With PET-OMAD-S (machine-learned potential), we obtain for L12 TiPt3 (space group Pm-3m) (+1% uniaxial strain along [001]) a volume of 14.8 Å³/atom. In experiments on unstrained TiPt3 (Pm-3m), the volume is 14.80 Å³/atom (diffraction).

With HSE06, we obtain for Sn₇Si₂C (space group R3m) (remark: doubtful: it includes the strain energy of another functional's geometry) an energy of formation of 0.61 eV/atom.

Calculations on Cs₂Au₂HfSe₄ (space group C222) with SCAN yield a volume of 30.3 Å³/atom.

With HSE06, we obtain for Al4As3Sb (space group I212121) an energy of formation of -0.53 eV/atom.

With HSE06+D3, we obtain for AsOF (space group Cc) a volume of 17.4 Å³/atom.

With B3PW91, we obtain for Ba₃SrTa₂O₉ (space group P6₃/m) (at 3 GPa) a calculated smallest direct gap of 6.104 eV.

Calculations on MnGe₄Se₅ (space group I4) with PET-OMat-S (machine-learned potential) (remark: not the ground state) yield an elastic constant C11 of 104.4 GPa, an elastic constant C12 of 19.54 GPa, an elastic constant C13 of 11.22 GPa, an elastic constant C33 of 62.30 GPa and an elastic constant C44 of -16.70 GPa.

With HSE06, we obtain for Cd₅Al₂ (space group I4/mmm) (at 2.5 GPa) a density of states within about 0.2 eV of the Fermi level of 0.269 states/eV per atom.

With MS0, we obtain for SrTa₂O₆ (space group P3̄1m) a mean electron mass of 1.67 m_e.

Calculations on BeSc2SiN4 (space group I-42m) with PET-OMat-S (machine-learned potential) yield an energy of formation of -1.24 eV/atom.

Calculations on Ta₂Nb₉ (space group C2/m) (+4.5% uniaxial strain along [001]) with r²SCAN yield a volume of 18.1 Å³/atom.

Calculations on S (space group C2/c) (+3% shear strain between [010] and [001]) with TM yield a calculated band gap of 2.03 eV. In experiments on unstrained S (Fddd), the band gap is 2.5 eV.

Calculations on Ag2HgGeSe4 (space group Pmn21) (on the lattice of Ag2HgSnSe4) with HSE06 yield a calculated smallest direct gap of 0.520 eV.

With PBEsol, we obtain for V₃Hf₃GeSi₂ (space group P6̄2m) a volume of 16.5 Å³/atom.

With HSE06@PBE, we obtain for Cs₂PtF₆ (space group P3̄m1) a calculated band gap of 4.85 eV.

With HSE06+D3, we obtain for C₁₀H₄F₂O₂S (space group Pnma) (at 1.5 GPa) a lattice constant a of 19.66 Å, a lattice constant b of 11.23 Å, a lattice constant c of 3.577 Å, a density of 1.902 g/cm³, a mean distance to the nearest neighbour of 1.257 Å and a shortest distance from F to its first shell of neighbours of 1.348 Å. When C10H4F2O2S (Pnma) is measured, a = 19.837 Å (single crystal, 120 K, single-crystal X-ray diffraction, on the paper's own axes).